DFT results

DFT-r2SCAN gives NaSiON in Pca21 a density of 2.92 g/cm³, an energy above competing phases of -34 meV/atom and a cohesive energy of 5.26 eV/atom.

DFT-HSE06 gives beryllium fluoride (BeF2) in I-43m a calculated least direct gap of 10.45 eV.

DFT-r2SCAN predicts that Cs2Pt2B in I4/mmm has a formation energy of 0.19 eV/atom.

r2SCAN+rVV10 gives LuAcS3 in Pnma (remark: the crystal is unstable) an energy to give off solid S of 3.41 eV per S atom.

r2SCAN+rVV10 predicts that RbSnIBr2 in P4/mbm has a density of 4.22 g/cm³, an energy above competing phases of 34 meV/atom and a cohesive energy of 2.94 eV/atom.

r2SCAN+rVV10 gives RaBaI3 in Cmc21 a density of 5.39 g/cm³ and a cohesive energy of 3.51 eV/atom.

r2SCAN+rVV10 gives KTi2VO6 in P-1 a net magnetic moment of 0.00 μB/atom.

r2SCAN+rVV10 predicts that Ca4InBr2Cl in Cmmm has a formation energy of -1.36 eV/atom.

DFT-r2SCAN gives Ti2Os4GeAs in P4/mmm a volume of 14.3 Å³/atom.

DFT-r2SCAN predicts that AcNi2Sn2 in C2/m has a formation energy of -0.53 eV/atom.

optB86b-vdW predicts that PtTeSe in P3m1 has a density of 9.84 g/cm³, an energy above competing phases of 7 meV/atom and a states at Fermi level of 0.35 per eV per atom.

DFT-r2SCAN predicts that TaMnB in Cmcm has a volume of 12.2 Å³/atom.

DFT-HSE06 predicts that PbAu2Cl4 in P-1 has a volume of 30.9 Å³/atom.

DFT-r2SCAN gives Eu3Cu2Zn2P4 in P-3m1 a formation energy of -0.95 eV/atom.

DFT-HSE06 predicts that SrBeF4 in I41/a has a calculated least direct gap of 10.09 eV.

r2SCAN+rVV10 gives B20 PtAl a net magnetic moment of 0.00 μB/atom.

r2SCAN+U gives Cs2CrI2Cl4 in I4/mmm a volume of 33.4 Å³/atom.

DFT-r2SCAN gives Cr3AlB2 in Pmmm a volume of 10.0 Å³/atom.

In experiments on Sr2CrOsO6 (R-3), the ordered moment is 2.03 μB (for Cr, give or take 0.3, at 2 K, by neutron diffraction, on a powder). In experiments on Sr2CrOsO6 (R-3), the saturation moment per atom is 0.022 μB (polycrystal, 4.5 K, vibrating-sample magnetometry up to 35 T). DFT-r2SCAN gives cubic double perovskite Sr2CrOsO6 a largest atomic moment of 2.20 μB, a magnetisation of 0.00 T and a lead of parallel spins over the best other order of -327 meV per magnetic atom.

DFT-r2SCAN predicts that KScBr4 in C2/c has a formation energy of -1.95 eV/atom.

DFT-HSE06 predicts that LiFe2F6 in P42/mnm has a calculated least direct gap of 0.94 eV.

In the lab, GdVO3 (Pnma) shows a density of 7.41 g/cm³ (perovskite, from unit-cell volume). r2SCAN+U predicts that perovskite GdVO3 has a density of 7.38 g/cm³ and an energy above competing phases of -75 meV/atom.

DFT-r2SCAN predicts that LiRh2In in Fm-3m has a formation energy of -0.34 eV/atom.

r2SCAN+rVV10 predicts that CrBrCl in Pmn21 has a volume of 24.2 Å³/atom.